DFT results

Calculations on Mn (Im-3m) with revPBE (remark: not the ground state) yield a mean density of states in a window of roughly ±0.2 eV centred on EF of 2.017 states/eV per atom, an average Fermi velocity of 2.582 10⁵ m/s, a spin polarization around the Fermi energy of 57.65 % and a maximum atom-resolved spin moment of 0.891 μ_B. In experiments on Mn (I-43m), the ordered moment is 0.6 μB (for Mn).

Calculations on Cu6InSn (P4/mmm) (under biaxial strain of +1% in the (001) plane) with GGA-PBE yield a mean density of states in a window of roughly ±0.2 eV centred on EF of 0.306 states/eV per atom and a mean in-plane stress σ∥ (positive = tensile) of 1.363 GPa.

With revPBE, we obtain for Lu2Ni3Si5 (Ibam) an E_form of -0.71 eV per atom.

With rev-vdW-DF2, we obtain for WMoO6 (P2_1/m) (under biaxial strain of +2% in the (001) plane) an a of 3.917 angstrom, a lattice constant b of 3.813 angstrom, a c of 13.80 angstrom, a mass per unit volume of 6.056 g/cc, a mean distance to the closest neighbouring atom of 1.792 angstrom and a minimum first-shell distance around W of 1.709 angstrom.

Calculations on Ag2Cu2Al (R3m) (under biaxial strain of -1.6% in the (0001) plane) with GGA-PBE yield a mean density of states in a window of roughly ±0.2 eV centred on EF of 0.280 states/eV per atom.

With GGA-PBEsol, we obtain for Ga3PAs2 (Pmm2) (under biaxial strain of +1% in the (100) plane) a me* of 0.05 m0.

With PBE+D3(BJ), we obtain for TiZrS4 (P-3m1) a cell volume per atom of 19.9 A^3/atom.

Calculations on ilmenite-type sodium niobium oxide (under uniaxial strain of +2% in the [11-20] direction) with PET-OMat-S (machine-learned potential) yield a cell volume per atom of 13.6 A^3/atom. Measurements on unstrained NaNbO3 (R-3) find a volume of 12.83 Å³/atom (diffraction).

Calculations on YSc2In2N5 (Imm2) (under biaxial strain of +1.6% in the (001) plane, other dimensions fixed) with GGA-PBEsol yield a static εr of 73.1.

With CHGNet 0.3.0 (machine-learned potential), we obtain for PdNi (P-6m2) (+1.5% biaxial strain in the (10-10) plane, other dimensions held) an energy difference ΔE with respect to the unstrained lattice of 6.507 meV per atom and a mean in-plane stress σ∥ (positive = tensile) of 4.949 GPa.

Calculations on Sm2Co12Ni9B6 (Fm-3m) with GGA-PBE yield an a of 10.70 angstrom.

With GGA-PBE, we obtain for CsInSeTe (Pmm2) (in the CsBiSeTe lattice) (remark: doubtful: the gap is so narrow that the bands may be crossed or inverted) a computed energy gap of 0.08 eV.

Calculations on Heusler TiAlRu2 (Fm-3m) with GGA-PBE yield a mean density of states in a window of roughly ±0.2 eV centred on EF of 0.906 states/eV per atom and an average Fermi velocity of 3.279 10⁵ m/s.

Calculations on Sc2Pt8GaSb (R3m) (at 6 GPa) with GGA-PBE yield a mean density of states in a window of roughly ±0.4 eV centred on EF of 0.452 states/eV per atom.

Calculations on Hf3Si3N8 (R3) with PET-MAD-S 1.6+D3(BJ) (machine-learned potential) yield an elastic stiffness c44 of 78.72 GPa, a Hill-averaged Poisson ratio of 0.273, a polycrystalline longitudinal sound velocity of 5.996 km/s, a transverse elastic wave velocity in the polycrystal of 3.352 km/s and a θD from the mean sound velocity of 493.1 K.

With SevenNet-0 (machine-learned potential), we obtain for PdAl (R-3m) an elastic stiffness c44 of 45.23 GPa, a Hill-averaged Poisson ratio of 0.396, a polycrystalline longitudinal sound velocity of 5.341 km/s, a transverse elastic wave velocity in the polycrystal of 2.213 km/s and a θD from the mean sound velocity of 300.3 K.

Calculations on Ti2SiO6 (C2) with rigid-ion Morse (force field) yield a cell volume per atom of 16.6 A^3/atom.

With r²SCAN+SOC, we obtain for a sheet of MgSiS3 (remark: doubtful) a workfunction of 7.20 eV.

With GGA-PBE, we obtain for CsBiZr2O6 (P4/mmm) a cell volume per atom of 14.8 A^3/atom.

Calculations on Nd8Co4O17 (C2) with PBE+U yield an a of 11.15 angstrom, a lattice constant b of 10.72 angstrom, a c of 6.885 angstrom and a lattice parameter β (conventional cell) of 114.4 deg.

With HSE06@PBE, we obtain for InAlSb2 (P3m1) a computed energy gap of 0.95 eV.

With GGA-PBE, we obtain for InAlO3 (Imma) (under biaxial strain of -1% in the (010) plane) a computed energy gap of 1.78 eV.

Calculations on HfGeTi2O8 (Pmm2) (on the lattice of HfZrTi2O8) with r²SCAN yield a mean distance to the closest neighbouring atom of 1.939 angstrom and an avg. NN distance at the Ge site (4 neighbors) of 1.926 angstrom.

Calculations on silicon dioxide (P2_13) (under uniaxial strain of +2.4% in the [110] direction) with HSE06@PBE yield a computed energy gap of 7.37 eV. Experiment gives unstrained SiO2 (phase not stated) a band gap of 9.0 eV (300 K).